Simulation summary

Within DFT-LDA, the Ti-Nb-Cu-Al compound TiNbCu<sub>4</sub>Al<sub>2</sub> in Pmm2, No. 25 is found to have an average DOS within approximately ±0.2 eV of the Fermi level of 0.744 states/eV per atom. tetragonal N<sub>3</sub>Nb<sub>4</sub> was studied in r²SCAN, where its average DOS within approximately ±0.2 eV of the Fermi level equals 0.372 states/eV per atom. Within WC, rock-salt CrN in Fm-3m, No. 225 (remark: not the ground state) is found to have an average DOS within approximately ±0.2 eV of the Fermi level of 1.259 states/eV per atom, a Fermi-surface average of v<sub>F</sub> of 2.154 10⁵ m/s, a spin polarization near E<sub>F</sub> of 68.26 % and a maximum site-projected spin moment of 2.150 Bohr magnetons. In experiments on CrN (Fm-3m), the ordered moment is 2.4 μB (for Cr, in the orthorhombic phase below the Néel point, by neutron diffraction). Ta2Nb4C3 in P-3m1 was studied in rev-vdW-DF2 (remark: doubtful), where its average DOS within approximately ±0.2 eV of the Fermi level equals 0.360 states/eV per atom. Within PW91, ZrCu in Pm-3m is found to have an average DOS within approximately ±0.2 eV of the Fermi level of 1.390 states/eV per atom, a Fermi-surface average of v<sub>F</sub> of 2.943 10⁵ m/s, a Hill-averaged shear modulus G<sub>H</sub> of 30.63 GPa, a Young's modulus (Voigt–Reuss–Hill average) of 85.05 GPa, an elastic constant C<sub>11</sub> of 146.3 GPa and an elastic constant C<sub>12</sub> of 117.4 GPa. Experiment gives ZrCu (amorphous) a shear modulus of 28.7 GPa (ultrasonic velocity) and a Young's modulus of 83.5 GPa. Within optB86b-vdW, C<sub>5</sub>Si<sub>2</sub>TiW<sub>2</sub> in R3m, No. 160 is found to have an average DOS within approximately ±0.2 eV of the Fermi level of 0.425 states/eV per atom. Within DFT-LDA, A15 GeMo<sub>3</sub> is found to have an average DOS within approximately ±0.2 eV of the Fermi level of 0.514 states/eV per atom. Within PBE+D3, MgAlCH in P4/mmm, No. 123 (uniaxially strained by +0.75% along [110]) is found to have an average DOS within approximately ±0.2 eV of the Fermi level of 0.104 states/eV per atom, an E<sub>strained</sub> − E<sub>unstrained</sub> of 0.210 meV/atom and a σ (uniaxial, tension positive) of 1.093 GPa. BInNSb in P3m1, No. 156 was studied in DFT-LDA, where its average DOS within approximately ±0.2 eV of the Fermi level equals 0.125 states/eV per atom. Within DFT-LDA, vanadium niobium nitride (VNb<sub>2</sub>N<sub>3</sub>) in P-6m2, No. 187 is found to have an average DOS within approximately ±0.2 eV of the Fermi level of 0.152 states/eV per atom. rutile IrO<sub>2</sub> was studied in WC, where its average DOS within approximately ±0.2 eV of the Fermi level equals 0.482 states/eV per atom. TiNbCo4 in F-43m was studied in GGA-PBEsol, where its average DOS within approximately ±0.2 eV of the Fermi level equals 1.484 states/eV per atom, its spin polarization near E<sub>F</sub> equals -2.87 % and its maximum site-projected spin moment equals 0.213 Bohr magnetons. zirconium nitride (ZrN) in Fm-3m, No. 225 (at the lattice parameters of TiN) was studied in revPBE, where its average DOS within approximately ±0.2 eV of the Fermi level equals 0.257 states/eV per atom and its Fermi-surface average of v<sub>F</sub> equals 12.24 10⁵ m/s. Within RPBE, strontium hafnium ruthenium silicide (SrHfRu<sub>4</sub>Si<sub>4</sub>) in C2/m, No. 12 (+0.8% isotropic strain within the (010) plane) is found to have an average DOS within approximately ±0.2 eV of the Fermi level of 0.493 states/eV per atom. the Ti-Ni-Cu compound Ti<sub>2</sub>NiCu in P2<sub>1</sub>/m, No. 11 (uniaxially strained by +0.75% along [001]) was studied in DFT-LDA, where its average DOS within approximately ±0.2 eV of the Fermi level equals 0.666 states/eV per atom, its E<sub>strained</sub> − E<sub>unstrained</sub> equals 0.425 meV/atom and its σ (uniaxial, tension positive) equals 1.338 GPa. Within GGA-PBEsol, NbN in Fm-3m is found to have an average DOS within approximately ±0.2 eV of the Fermi level of 0.431 states/eV per atom and a Fermi-surface average of v<sub>F</sub> of 9.019 10⁵ m/s.